DFT results

SevenNet-0 (machine-learned potential) predicts that SrIrGaO6 in P312 has an incompressibility of 84 GPa.
PBEsol predicts that NiPTa4 in P4/mcc, No. 124 has a volume of 15.2 Å3/atom.
r2SCAN predicts that GaMnZn11 in Cm, No. 8 has a volume of 15.3 Å3/atom.
r2SCAN+rVV10+SOC predicts that r-Al2Ti has a density of electronic states g(E) within roughly 0.4 eV on either side of the Fermi level of 0.416 states/eV per atom.
r2SCAN gives Ag10MgSc in Imm2, No. 44 a volume of 17.7 Å3/atom.
HSE06 predicts that the (100) surface of CaNi2Ga2 in P4/nmm (8.2 Å film) has a computed electronic band gap of 0.00 eV.
r2SCAN+rVV10 gives Al27CuNi17 in R3m, No. 160 a density of electronic states g(E) within roughly 0.4 eV on either side of the Fermi level of 0.248 states/eV per atom.
PBEsol predicts that substitutional cadmium on the silver site in CuAl2-type AgIn2 (Cd doping level: 12.5%) has a density of electronic states g(E) within roughly 0.4 eV on either side of the Fermi level of 0.377 states/eV per atom.
HSE06 gives the (100) facet of Al2Au3 in Pnma, No. 62 (film 11.9 angstroms in thickness) (remark: doubtful: it includes the strain energy of another functional's geometry) a surface energy σ of 1.30 J/m2.
PBEsol predicts that the (110) facet of RhRuTiZn in F-43m, No. 216 (film 6.4 angstroms in thickness) has a surface energy σ of 2.26 J/m2.
PBEsol predicts that Mg4Rh2PtAu in R-3m has a density of electronic states g(E) within roughly 0.2 eV on either side of the Fermi level of 0.177 states/eV per atom, a modulus of rigidity (Hill average) of 62.79 GPa, an isotropic Young's modulus in the Voigt–Reuss–Hill (VRH) scheme of 161.2 GPa, a c11 of 221.5 GPa, a c12 of 82.89 GPa and a c13 of 68.45 GPa.
r2SCAN+rVV10 predicts that the (110) facet of Pb4S5Sn in I4/m, No. 87 (film 6.6 angstroms in thickness) has a computed electronic band gap of 1.05 eV. Experimentally, bulk Pb0.8Sn0.2S (alloy, Pnma) has a band gap of 1.22 eV (295 K, diffuse reflectance).